Computed values

| formula | space group | case | theory | remark | result | experiment |
|---|---|---|---|---|---|---|
| WSnS2Te2 (110) | Imm2 | 10.7 Å thick film | PET-MAD-S 1.6 (machine-learned potential) | - | surface energy σ 0.32 J/m² | - |
| β-Ge3N4 | - | Si dopant on a Ge site, 1 in every 12 substituted | PBEsol | - | substitutional energy -2.39 eV | - |
| Nd2CuO4 | I4/mmm | - | PBEsol | - | density of states within about 0.2 eV of the Fermi energy 1.686 states/eV per atom; spin polarisation in the vicinity of the Fermi level 95.46 %; maximum local spin moment 2.750 Bohr magnetons | ordered moment 1.3 μB (for Nd, roughly, at 0.4 K, by neutron scattering, on a single crystal) |
| tau-Co23B6 | - | neutral native B interstitial, supercell size: 29 atoms | PBE | - | density of states within about 0.4 eV of the Fermi energy 1.060 states/eV per atom; spin polarisation in the vicinity of the Fermi level -57.39 %; net spin magnetization integrated over the cell 27.49 Bohr magnetons; maximum local spin moment 1.980 Bohr magnetons | - |
| ordered Mg0.75Zn0.25O | P2/m | Ga dopant on a Zn site, 1 in every 4 substituted | PBEsol | doubtful: it includes the strain energy of another functional's geometry | substitutional energy 1.24 eV | - |
| RePtS2Te2 (110) | Imm2 | 15.3 Å thick film | PBE | - | density of states within about 0.2 eV of the Fermi energy 0.402 states/eV per atom | - |
| SiGe | Imm2 | (100) surface, 5.9 Å film, hydrogen-capped | PBE | - | calculated E_g (direct) 1.552 eV | - |
| InGaAlAs3 | P3m1 | - | PBEsol+D3 | - | calculated gap between the highest occupied and lowest unoccupied levels 0.185 eV | - |
| ordered Ge0.375Si0.625 | Pmm2 | Sb dopant on a Ge site (site 1 of 3), 1 in every 12 substituted | PBEsol | doubtful | substitutional energy 0.83 eV | - |
| luzonite-type InGa3P4 | P-43m | - | GFN1-xTB (tight binding) | - | polycrystalline P-wave velocity 5.360 km s⁻¹; speed of sound (shear waves, polycrystal) 2.836 km s⁻¹; Debye temperature Θ_D from the average sound velocity 331.2 K | - |
| BaTaS3 | - | (10-10)-oriented film, approx. thickness 12 Å, Te instead of the outermost S | PBE | - | mean NN distance 2.675 Å; z_max − z_min of the atomic positions 11.02 Å; nearest-neighbour distance from a substitution site to the rest of the slab 2.858 Å | - |
| BiSbTe3 | R3m | two-dimensional (2D) nanosheet, 2-layer stack | PBE+D3(BJ) | - | mean NN distance 3.051 Å; z_max − z_min of the atomic positions 17.53 Å; average layer-to-layer distance 10.08 Å | - |
| GaSb | P3m1 | Si dopant on a Ga site, 1 in every 18 substituted | PBEsol | doubtful | substitutional energy 1.00 eV | - |
| ZrSeTe | P3m1 | two-dimensional (2D) nanosheet, 3-layer stack | PBE+D3(BJ) | doubtful | workfunction 5.00 eV | - |
| Cs2LiSbI4Br2 | Pm | - | PBE | - | avg. NN distance (Br) 2.559 Å; avg. NN distance (I) 2.935 Å | - |
| PtNi3Al4 (100) | Cmmm | 11.6 Å thick film | PBEsol | - | surface energy σ 2.35 J/m² | - |
| ordered GaP0.25As0.75 | Amm2 | - | PBEsol | - | volume 22.0 A^3/atom | - |
| KNaBaSnO4 | P-1 | - | MACE-MPA-0 (machine-learned potential) | - | G_H 28.31 GPa; E_VRH 69.72 GPa; ω_max(Γ) of the simulation cell 489.0 1/cm; enthalpy of mixing ΔH_mix from the C2/m end members K2BaSnO4 and Na2BaSnO4 15.47 meV atom⁻¹ | - |
| SnSi4C3Ge2 | Cm | neutral C vacancy (next to 4 Si), 30-atom cell | GFN1-xTB (tight binding) | - | density of states within about 0.4 eV of the Fermi energy 0.208 states/eV per atom | - |
| ordered Hf0.5Ti0.5N | P4/mmm | P dopant on a N site (next to 2 Hf and 4 Ti), P doping level: 25% | PBE | - | density of states within about 0.4 eV of the Fermi energy 0.502 states/eV per atom | - |
| CoAg | P-6m2 | - | PBE | - | formation energy 0.44 eV/atom | - |
| CoNiSi4 (10-10) | R-3m | 6.5 Å thick film | PBE | doubtful: it includes the strain energy of another functional's geometry | surface energy σ 1.72 J/m² | - |
| wurtzite AlN | P63mc | (10-10) surface, 8.1 Å film | PBE+D3(BJ) | doubtful: it includes the strain energy of another functional's geometry | surface energy σ 2.50 J/m² | - |
| NiCu2 (001) | Immm | 11.2 Å thick film | PBEsol | - | mean NN distance 2.456 Å; distance between the top and bottom atomic planes of the slab 9.869 Å; shortest nearest-neighbor distance 2.435 Å | - |
| TiGeSi | P2/c | (001) surface, 6.5 Å film | PBEsol | - | surface energy σ 1.92 J/m² | - |
| AuAl | - | (100) film, about 13 Å thick, with Tl for the outermost Al | r2SCAN | - | workfunction 3.90 eV | - |
| ScGaO3 | R32 | - | r2SCAN | - | density 5.022 g/cm3; mean NN distance 2.000 Å; a 5.166 Å; c 13.96 Å; mean separation ⟨d⟩ between gallium and its 6 closest neighbors 2.027 Å | - |
| Mg2SnBr6 | C2/m | - | PBE+D3 | doubtful: it includes the strain energy of another functional's geometry | formation energy -1.46 eV/atom | - |
| 3R-WS2 | R3m | sheet, 1 layer | rev-vdW-DF2 | - | mean NN distance 2.416 Å; z_max − z_min of the atomic positions 3.155 Å; a 3.170 Å | - |
| Ge2BiSbTe5 | Cm | (010) surface, 9.1 Å film | PBE | doubtful: it includes the strain energy of another functional's geometry | surface energy σ 0.23 J/m² | - |
| wurtzite AlSb | P63mc | (10-10) surface, 11.3 Å film | PBEsol | - | conduction band minimum below the vacuum level 3.91 eV | AlSb (zincblende, F-43m): electron affinity 3.65 eV |
| Li4RhH4 | I4/m | - | r2SCAN | doubtful: it includes the strain energy of another functional's geometry | formation energy -0.46 eV/atom | - |